CaRh2O4 [Fd-3m, no. 227] by GGA-PBE → formation energy -1.4 eV/atom
Rb2O [R-3m, no. 166] by GGA-PBE → formation energy -0.9 eV/atom [measured: Rb2O (Fm-3m): formation enthalpy -339 kJ/mol (298 K)]
LaGaO3 [I4/mcm] by GGA-PBE → formation energy -2.6 eV/atom
LuOs2 [P63/mmc, no. 194] by GGA-PBEsol → formation energy -0.3 eV/atom
InAl3O6 [R3] by GGA-PBE (remark: doubtful: it includes the strain energy of another functional's geometry) → formation energy -2.5 eV/atom
Te2As2S [C2/m, no. 12] by GGA-PBE → formation energy 0.0 eV/atom
NiWO4 [P2/c, no. 13] by LAK (remark: doubtful: it includes the strain energy of another functional's geometry) → formation energy -2.2 eV/atom [measured: formation enthalpy -1128 kJ/mol, or -1.9482 eV/atom (298 K)]
ZnSiCl6 [R-3, no. 148] by GGA-PBE → formation energy -0.9 eV/atom
Te6O11Br2 [Cmcm, no. 63] by PBE+D3(BJ) → formation energy -1.0 eV/atom
Li2Ge2TaNbO10 [P21/m, no. 11] by GGA-PBEsol (remark: doubtful: it includes the strain energy of another functional's geometry) → formation energy -2.3 eV/atom
AgAsO3 [R-3c] by RPBE (remark: doubtful: it includes the strain energy of another functional's geometry) → formation energy -0.5 eV/atom
L12 AlFe3 by MACE-MPA-0 (machine-learned potential) → formation energy -0.2 eV/atom [measured: AlFe3 (Fm-3m): formation enthalpy -0.202 eV/atom (assessed experimental data)]
In2Sb2Te3Se3, nanosheet by MACE-MPA-0 (machine-learned potential) → formation energy -0.3 eV/atom
IrSe2 [C2/m, no. 12] by GGA-PBEsol → formation energy -0.4 eV/atom
Ni2Cu3 [I4/mmm, no. 139] by SevenNet-l3i5 (machine-learned potential) → formation energy 0.0 eV/atom
Ga2Te2S [Cc, no. 9] by GGA-PBE → formation energy -0.4 eV/atom